r2SCAN predicts that B1 CrN (remark: not the ground state) has a DOS near E$_{F}$ (about ±0.4 eV) of 0.470 states/eV per atom, a near-E$_{F}$ spin polarization of 84.62 % and a highest spin moment of any atom of 2.861 μ_B. Experimentally, it has an ordered moment of 2.4 μB (for Cr, in the orthorhombic phase below the Néel point, by neutron diffraction).
MGGAC gives a nickel-on-cobalt substitution in intermetallic NbIrCo$_{4}$ in F$\bar{4}$3m, cubic (1/16 substitution) a DOS near E$_{F}$ (about ±0.4 eV) of 0.880 states/eV per atom, a near-E$_{F}$ spin polarization of -54.40 %, a total spin magnetic moment of the cell of 28.69 μ_B and a highest spin moment of any atom of 1.968 μ_B.
rMS-RPBEl predicts that the radium arsenide RaAs$_{3}$ in C2/m, monoclinic has a DOS near E$_{F}$ (about ±0.4 eV) of 0.102 states/eV per atom.
PBEsol gives VNi2Si3 in P-4m2 (remark: doubtful: the average over energy may be far from the value at the Fermi level itself, and can even change the other way) a DOS near E$_{F}$ (about ±0.4 eV) of 0.657 states/eV per atom.
HSE06 predicts that a neutral Co-on-Hf antisite in HfZrCoSi2 in C2/m (30-atom cell) (remark: doubtful: the cells may be in different spin or electronic states, so their differences needn't come from the stated change) has a DOS near E$_{F}$ (about ±0.4 eV) of 0.306 states/eV per atom.
HSE06 predicts that a neutral palladium vacancy (next to 1 Ge and 11 Pd) in palladium germanide Pd$_{8}$Ge in I4/mmm, tetragonal (supercell of 27 atoms) has a DOS near E$_{F}$ (about ±0.4 eV) of 0.743 states/eV per atom.
HISS gives a neutral lanthanum vacancy in As1 Cu4 La1 P2 in P4/nmm, tetragonal (supercell of 32 atoms) a DOS near E$_{F}$ (about ±0.4 eV) of 0.206 states/eV per atom.
r2SCAN gives a neutral selenium vacancy (site 6 of 7) in Re2 S1 Se7 W2 in P1, triclinic (supercell of 24 atoms) a DOS near E$_{F}$ (about ±0.4 eV) of 0.319 states/eV per atom.